{"compound": "Bi₃Te₄", "space_group": "R3̄m, #166", "system": "ultrathin sheet, 2-layer stack", "method": "r²SCAN+D4+SOC", "remark": "doubtful", "density of states within about 0.2 eV of the Fermi level [states/eV per atom]": 0.367}
{"compound": "Cu₂GeS₃", "space_group": "Imm2, #44", "system": "O_S center (next to 2 Cu and 2 Ge), site fraction 1/15", "method": "DFT-HSE06", "remark": "doubtful: it includes the strain energy of another functional's geometry", "substitution energy [eV]": -0.77}
{"compound": "TiIr₂", "space_group": "C2/m, #12", "system": "Fe_Ir center (next to 7 Ir and 5 Ti), site fraction 1/24", "method": "PET-OMat-S (machine-learned potential)", "substitution energy [eV]": 0.91}
{"compound": "FeRh2In", "space_group": "Fm-3m", "system": "(110) surface, 8.7 Å film", "method": "HSE12s", "net magnetic moment [μB per atom]": 1.24}
{"compound": "TiNiSnS₃", "space_group": "P2₁/m, #11", "system": "ultrathin sheet, 3-layer stack", "method": "DFT-r2SCAN", "work function [eV]": 3.97}
{"compound": "K₂NaScF₆", "space_group": "I4/m, #87", "method": "PET-OMat-S (machine-learned potential)", "volume [Å³ per atom]": 15.8, "measured": "K2NaScF6 (Fm-3m): volume = 15.20 Å³/atom (diffraction)"}
{"compound": "Mg₁₅Co", "space_group": "P6̄m2, #187", "system": "Zn_Mg center (site 5 of 5), site fraction 1/45", "method": "AM05", "remark": "doubtful: it includes the strain energy of another functional's geometry", "substitution energy [eV]": 0.21}
{"compound": "CdZn₂S₂Se", "space_group": "R3m, #160", "system": "neutral V_Zn center (next to 3 S and 1 Se), pure-element reservoirs, 24-atom supercell", "method": "DFT-r2SCAN", "formation energy [eV]": 3.87}
{"compound": "CdZn3Se2Te2", "space_group": "P3m1", "system": "Hg substituting for Cd, 1 in 4", "method": "r²SCAN+D3(BJ)", "computed widest gap near the Fermi level [eV]": 0.312, "computed gap between filled and empty levels [eV]": 0.312}
{"compound": "Sr₃Mg₂Zn₇", "space_group": "C2/m, #12", "method": "DFT-PBEsol", "lowest optical phonon at the zone centre (negative if imaginary) [cm⁻¹]": 49.59}
{"compound": "Ta₅W(1 1 0) slab", "space_group": "P4/mmm, #123", "system": "slab thickness = 9.2 Å", "method": "r²SCAN+SOC", "remark": "doubtful", "density of states within about 0.2 eV of the Fermi level [states/eV per atom]": 0.951}
{"compound": "ordered BiOBr₀.₅I₀.₅", "space_group": "P4mm, #99", "method": "rVV10", "volume [Å³ per atom]": 23.6}
{"compound": "HfZrIr₃W", "space_group": "R3m, #160", "method": "DFT-r2SCAN", "density [g/cm³]": 16.73, "mean distance to the nearest neighbour [Å]": 2.706, "lattice constant a [Å]": 5.351, "lattice constant c [Å]": 12.37, "mean distance from W to its 6 nearest neighbours [Å]": 2.576, "mean distance from Ir to its 6 nearest neighbours [Å]": 2.642}
{"compound": "Cd₂HgTe₃(0 1 0) slab", "space_group": "Cc, #9", "system": "slab thickness = 13.8 Å", "method": "DFT-HSE06", "mean distance to the nearest neighbour [Å]": 2.796, "distance between the film's outermost nuclei [Å]": 12.02, "shortest distance between two atoms [Å]": 2.771}
{"compound": "AuIn₂SnBi(112̄0) slab", "space_group": "P3m1, #156", "system": "slab thickness = 6.8 Å", "method": "DFT-HSE06", "computed band gap [eV]": 0.00}
{"compound": "Mg₄GaSn", "space_group": "P4/mmm, #123", "method": "DFT-PBEsol", "density of states within about 0.4 eV of the Fermi level [states/eV per atom]": 0.339, "shear modulus (Hill average) [GPa]": 25.39, "Young's modulus (Hill average) [GPa]": 63.87, "elastic constant C11 [GPa]": 77.65, "elastic constant C12 [GPa]": 23.32, "elastic constant C13 [GPa]": 29.56}